DFT results

DFT-r2SCAN run on hexagonal Ca₃BO₃As in No. 194, at 300 K finished: phonon thermal conductivity along the a axis = 3.0 W/(m K), phonon thermal conductivity along b = 3.0 W/(m K), lattice thermal conductivity κl in the c direction = 3.4 W/(m K)
r2SCAN+rVV10 run on orthorhombic Ca₃SrSe₄ in No. 65, at 600 K finished: phonon thermal conductivity along the a axis = 4.7 W/(m K), phonon thermal conductivity along b = 4.2 W/(m K), lattice thermal conductivity κl in the c direction = 5.1 W/(m K)
DFT-r2SCAN run on UO3 in P212121, at 300 K finished: lattice thermal conductivity = 3.5 W/(m K), κL (isotopically pure) = 3.5 W/(m K), phonon thermal conductivity κph in grains of size 100 nm = 2.7 W/(m K), lattice thermal diffusivity αL = 1.4 mm²/s, heat capacity at constant volume (Cv) = 2.44 MJ/(m³ K), heat-capacity-weighted anharmonic linewidth-to-frequency ratio in percent = 2.4
DFT-r2SCAN run on orthorhombic Dy₃S₂Cl₅ in No. 62, at 300 K finished: phonon thermal conductivity along the a axis = 1.3 W/(m K), phonon thermal conductivity along b = 0.66 W/(m K), lattice thermal conductivity κl in the c direction = 0.99 W/(m K)
r2SCAN+rVV10 run on Ba4In2Te2S5 in P4/mbm, at 300 K finished: phonon thermal conductivity along the a axis = 1.4 W/(m K), phonon thermal conductivity along b = 1.4 W/(m K), lattice thermal conductivity κl in the c direction = 1.5 W/(m K)
DFT-r2SCAN run on orthorhombic Pt₃CaO₆ in No. 65, at 600 K finished: phonon thermal conductivity along the a axis = 18 W/(m K), phonon thermal conductivity along b = 15 W/(m K), lattice thermal conductivity κl in the c direction = 22 W/(m K)
DFT-r2SCAN run on rhombohedral Sn₂Ni₂NbSc in No. 160, at 600 K finished: lattice thermal conductivity = 5.7 W/(m K), κL (isotopically pure) = 5.8 W/(m K), phonon thermal conductivity κph in grains of size 100 nm = 4.1 W/(m K), lattice thermal diffusivity αL = 2.6 mm²/s, heat capacity at constant volume (Cv) = 2.23 MJ/(m³ K), heat-capacity-weighted anharmonic linewidth-to-frequency ratio in percent = 1.3
DFT-r2SCAN run on orthorhombic SnZnAsP in No. 24, at 300 K finished: lattice thermal conductivity = 24 W/(m K), κL (isotopically pure) = 25 W/(m K), phonon thermal conductivity κph in grains of size 100 nm = 6.4 W/(m K), lattice thermal diffusivity αL = 15 mm²/s, heat capacity at constant volume (Cv) = 1.60 MJ/(m³ K), heat-capacity-weighted anharmonic linewidth-to-frequency ratio in percent = 0.86; vs measured: SnZnAsP (alloy, I-42d): thermal conductivity 2.3 W/(m K) (300 K, flash thermal diffusivity)
r2SCAN+U run on rhombohedral Pt₃NiCaO₈ in No. 166, at 600 K finished: phonon thermal conductivity along the a axis = 14 W/(m K), phonon thermal conductivity along b = 14 W/(m K), lattice thermal conductivity κl in the c direction = 2.1 W/(m K)
DFT-r2SCAN run on FeAsTe in P21/c, at 300 K finished: lattice thermal conductivity = 18 W/(m K), κL (isotopically pure) = 18 W/(m K), phonon thermal conductivity κph in grains of size 100 nm = 8.9 W/(m K), lattice thermal diffusivity αL = 8.3 mm²/s, heat capacity at constant volume (Cv) = 2.12 MJ/(m³ K), heat-capacity-weighted anharmonic linewidth-to-frequency ratio in percent = 0.35
DFT-r2SCAN run on Zn3(AsO4)2·4H2O in P-1, at 300 K finished: phonon thermal conductivity along the a axis = 2.8 W/(m K), phonon thermal conductivity along b = 3.9 W/(m K), lattice thermal conductivity κl in the c direction = 3.0 W/(m K)
DFT-r2SCAN run on phenakite-type Li₂SeO₄, at 300 K finished: lattice thermal conductivity = 4.2 W/(m K), κL (isotopically pure) = 4.2 W/(m K), phonon thermal conductivity κph in grains of size 100 nm = 2.8 W/(m K), lattice thermal diffusivity αL = 1.8 mm²/s, heat capacity at constant volume (Cv) = 2.34 MJ/(m³ K), heat-capacity-weighted anharmonic linewidth-to-frequency ratio in percent = 2.1
r2SCAN+rVV10 run on orthorhombic CuGdBaTe₃ in No. 63, at 600 K finished: phonon thermal conductivity along the a axis = 1.2 W/(m K), phonon thermal conductivity along b = 0.51 W/(m K), lattice thermal conductivity κl in the c direction = 0.67 W/(m K)
DFT-r2SCAN run on monoclinic PaNa₅S₅ in No. 12, at 300 K finished: lattice thermal conductivity = 3.1 W/(m K), κL (isotopically pure) = 3.1 W/(m K), phonon thermal conductivity κph in grains of size 100 nm = 2.1 W/(m K), lattice thermal diffusivity αL = 2.0 mm²/s, heat capacity at constant volume (Cv) = 1.57 MJ/(m³ K), heat-capacity-weighted anharmonic linewidth-to-frequency ratio in percent = 2.7
DFT-r2SCAN run on monoclinic Ti₂CrAl₂CuS₈ in No. 8, at 300 K finished: phonon thermal conductivity along the a axis = 8.2 W/(m K), phonon thermal conductivity along b = 8.2 W/(m K), lattice thermal conductivity κl in the c direction = 8.0 W/(m K)
r2SCAN+rVV10 run on MoTe2 in P-6m2, at 600 K finished: phonon thermal conductivity along the a axis = 13 W/(m K), phonon thermal conductivity along b = 13 W/(m K), lattice thermal conductivity κl in the c direction = 0.51 W/(m K)
DFT-r2SCAN run on tetragonal Ta₂SrO₆ in No. 123, at 600 K finished: phonon thermal conductivity along the a axis = 4.8 W/(m K), phonon thermal conductivity along b = 4.8 W/(m K), lattice thermal conductivity κl in the c direction = 3.4 W/(m K)
DFT-r2SCAN run on Ba2YbIrO6 in Fm-3m, at 300 K finished: lattice thermal conductivity = 7.1 W/(m K), κL (isotopically pure) = 7.2 W/(m K), phonon thermal conductivity κph in grains of size 100 nm = 5.3 W/(m K), lattice thermal diffusivity αL = 2.9 mm²/s, heat capacity at constant volume (Cv) = 2.41 MJ/(m³ K), heat-capacity-weighted anharmonic linewidth-to-frequency ratio in percent = 1.4
r2SCAN+U run on monoclinic Mn₃Ca₂O₈ in No. 12, at 600 K finished: lattice thermal conductivity = 8.1 W/(m K), κL (isotopically pure) = 8.1 W/(m K), phonon thermal conductivity κph in grains of size 100 nm = 5.9 W/(m K), lattice thermal diffusivity αL = 2.5 mm²/s, heat capacity at constant volume (Cv) = 3.29 MJ/(m³ K), heat-capacity-weighted anharmonic linewidth-to-frequency ratio in percent = 1.8
r2SCAN+rVV10 run on tetragonal Bi₂MgYbK₂ in No. 115, at 300 K finished: lattice thermal conductivity = 1.6 W/(m K), κL (isotopically pure) = 1.6 W/(m K), phonon thermal conductivity κph in grains of size 100 nm = 1.0 W/(m K), lattice thermal diffusivity αL = 1.4 mm²/s, heat capacity at constant volume (Cv) = 1.13 MJ/(m³ K), heat-capacity-weighted anharmonic linewidth-to-frequency ratio in percent = 1.7
DFT-r2SCAN run on orthorhombic SnGa₄O₇ in No. 31, at 600 K finished: lattice thermal conductivity = 1.8 W/(m K), κL (isotopically pure) = 1.9 W/(m K), phonon thermal conductivity κph in grains of size 100 nm = 1.5 W/(m K), lattice thermal diffusivity αL = 0.71 mm²/s, heat capacity at constant volume (Cv) = 2.61 MJ/(m³ K), heat-capacity-weighted anharmonic linewidth-to-frequency ratio in percent = 4.4
r2SCAN+rVV10 run on orthorhombic PdSe₂, at 300 K finished: lattice thermal conductivity = 9.1 W/(m K), κL (isotopically pure) = 9.4 W/(m K), phonon thermal conductivity κph in grains of size 100 nm = 5.7 W/(m K), lattice thermal diffusivity αL = 5.1 mm²/s, heat capacity at constant volume (Cv) = 1.79 MJ/(m³ K), heat-capacity-weighted anharmonic linewidth-to-frequency ratio in percent = 0.81; vs measured: PdSe2 (Pbca): thermal conductivity 25.35 W/(m K) (nanostructure, 7.2 nm, in the basal plane, 295 K, micro-Raman thermometry)
r2SCAN+rVV10 run on orthorhombic MgSr₂Sb₂ in No. 36, at 600 K finished: phonon thermal conductivity along the a axis = 1.3 W/(m K), phonon thermal conductivity along b = 0.82 W/(m K), lattice thermal conductivity κl in the c direction = 1.0 W/(m K)
r2SCAN+U run on trigonal InNiAgF₆ in No. 163, at 300 K finished: phonon thermal conductivity along the a axis = 1.8 W/(m K), phonon thermal conductivity along b = 1.8 W/(m K), lattice thermal conductivity κl in the c direction = 0.96 W/(m K)